Computed values

| formula | space group | system | measured | method | remark | result |
|---|---|---|---|---|---|---|
| HfAgZn2 | Fm-3m | - | - | DFT-r2SCAN | - | bulk modulus 118 GPa |
| tetragonal AlLuZnTe4 | I-4, No. 82 | - | - | GAM | - | mean electron effective mass 0.47 electron masses |
| trigonal Ag2YbLiSb2 | P-3m1, No. 164 | - | - | r2SCAN+SOC | doubtful: the average over energy may be far from the value at the Fermi level itself, and can even change the other way | density of states within about 0.2 eV of the Fermi level 1.799 states/eV per atom |
| cubic VCu3Se4 | P-43m, No. 215 | optimized from a Cmm2 structure | - | DFT-PBEsol | - | energy relative to the Imm2 structure -137.4 meV/atom |
| SmSF | P4/nmm | - | - | HSEsol | - | largest spin moment on one atom 4.938 μB |
| monoclinic Mo4ZrHfO16 | C2/m, No. 12 | - | - | DFT-r2SCAN | doubtful | hole mass (harmonic mean over directions) 2.134 m_e |
| rhombohedral MoZnF6 | R-3, No. 148 | - | - | DFT-HSE06 | - | net magnetic moment 0.2 μB per atom |
| tetragonal LiNa2SbSe4 | I-4, No. 82 | - | - | DFT-r2SCAN | doubtful: it relaxed to a cell whose proportions differ from the given one's by over 8% | hole mass (harmonic mean over directions) 1.302 m_e |
| monoclinic Zn2Ba4PNAs2 | Pm, No. 6 | -1% (001) biaxial strain | - | DFT-r2SCAN | doubtful | hole mass (harmonic mean over directions) 0.328 m_e |
| rhombohedral In4BAs3Sb2 | R3m, No. 160 | - | - | PBEsol+D3 | - | computed band gap 0.0 eV |
| rhombohedral WSiC2 | R3m, No. 160 | - | - | DFT-PBEsol | - | density of states within about 0.2 eV of the Fermi level 0.411 states/eV per atom; mean Fermi velocity 3.433 10⁵ m/s |
| trigonal TiLi2Br6 | P-31m, No. 162 | - | - | rev-vdW-DF2 | - | volume 25 Å³ per atom |
| TaCr2CN2 | P3m1 | - | - | PET-OMat-S (machine-learned potential) | - | volume 9 Å³ per atom |
| cubic Fe13Ge3 | Pm-3m, No. 221 | -1.5% uniaxial strain parallel to [110] | - | CHGNet 0.3.0 (machine-learned potential) | - | volume 12 Å³ per atom |
| orthorhombic Co2Al3Mo3 | Pmm2, No. 25 | - | - | optPBE-vdW | - | density of states within about 0.2 eV of the Fermi level 0.892 states/eV per atom; spin polarisation near the Fermi level -6.62 %; largest spin moment on one atom 0.224 μB |
| trigonal In3Au3Ni3Pd | P3m1, No. 156 | -1.6% (0001) biaxial strain | - | SOGGA11 | - | density of states within about 0.2 eV of the Fermi level 0.558 states/eV per atom; energy relative to the unstrained cell 6.075 meV/atom; mean in-plane stress, positive in tension -3.288 GPa |
| trigonal PtPdMnO6 | P-31c, No. 163 | magnetic ordering: ferromagnetic | - | DFT-r2SCAN | - | net magnetic moment 0.3 μB per atom |
| Sr2CrTaO6 | P4/mbm | - | - | TASK | not the ground state | onset of strong absorption (10 per μm) 3.616 eV; reflectance at 589 nm 14.13 %; refractive index at 589 nm 2.203; extinction coefficient at 589 nm 0.049; refractive index at 193 nm 2.339; extinction coefficient at 193 nm 1.315 |
| tetragonal Fe2RuMo | P4/mmm, No. 123 | - | - | PBEsol+DMFT | not the ground state | largest lasting moment of a d shell in the paramagnet 0.662 μB; largest instantaneous moment of a d shell 1.930 μB; mass enhancement of the quasiparticles 1.725 |
| Ti2Co2Ag | P4/mbm | - | - | DFT-r2SCAN | - | density of states within about 0.2 eV of the Fermi level 0.605 states/eV per atom; shear modulus (Hill average) 73.10 GPa; Young's modulus (Hill average) 191.3 GPa; elastic constant C11 257.0 GPa; elastic constant C12 142.0 GPa; elastic constant C13 97.39 GPa |
| hexagonal Ir6VTi | P-6m2, No. 187 | - | - | OFR2 | - | volume 14 Å³ per atom |
| monoclinic HfCu2Te3 | C2/m, No. 12 | -2.4% uniaxial strain parallel to [100] | - | DFT-r2SCAN | - | energy relative to the unstrained cell 3.789 meV/atom; uniaxial stress, positive in tension -1.989 GPa |
| rhombohedral Pb3MgSe2Te2 | R3m, No. 160 | - | - | AK13 | doubtful | mean electron effective mass 0.33 electron masses |
| monoclinic AgCo4Rh3 | Cm, No. 8 | - | - | PET-OMat-S (machine-learned potential) | - | formation energy 0.2 eV per atom |
| tetragonal Sc2Sr2O5 | P4/mmm, No. 123 | -1% uniaxial strain parallel to [100] | - | SCAN+rVV10 | - | volume 14 Å³ per atom |
| Ba2LaNbO6 | C2/m | -3% uniaxial strain along [010] | - | DFT-r2SCAN | - | energy relative to the unstrained cell 7.109 meV/atom; uniaxial stress, positive in tension -4.552 GPa |
| rhombohedral Sn8AuPt3 | R-3, No. 148 | - | - | PET-MAD-S 1.6 (machine-learned potential) | - | formation energy -0.3 eV per atom |
| beta-FeSi2 | - | -2% (010) biaxial strain | unstrained FeSi2 (Cmce): hole mass = 0.9 m_e (multi-band fit to Udono's measured conductivity) | GLLB-SC | - | hole mass (harmonic mean over directions) 0.267 m_e |
| tetragonal Ni5AuPt4 | P4/mmm, No. 123 | - | - | EAM (force field) | without LO-TO splitting | highest zone-center phonon frequency 243 cm⁻¹ |
| tetragonal Zr5S4 | I4/m, No. 87 | (001)-plane biaxial strain: +1.5%, cell clamped out of plane | - | SevenNet-l3i5 (machine-learned potential) | - | energy relative to the unstrained cell 6.670 meV/atom; mean in-plane stress, positive in tension 3.231 GPa |
| rhombohedral GaInAs2 | R-3m, No. 166 | -0.75% (11-20) biaxial strain | - | CHGNet 0.3.0 (machine-learned potential) | - | energy relative to the unstrained cell -4.141 meV/atom; mean in-plane stress, positive in tension -1.008 GPa |
| PdCrO4 | Cmmm | spins 120° spiral | - | DFT (LDA) | doubtful: it includes the strain energy of another functional's geometry | energy relative to the parallel start 10.17 meV per Cr atom |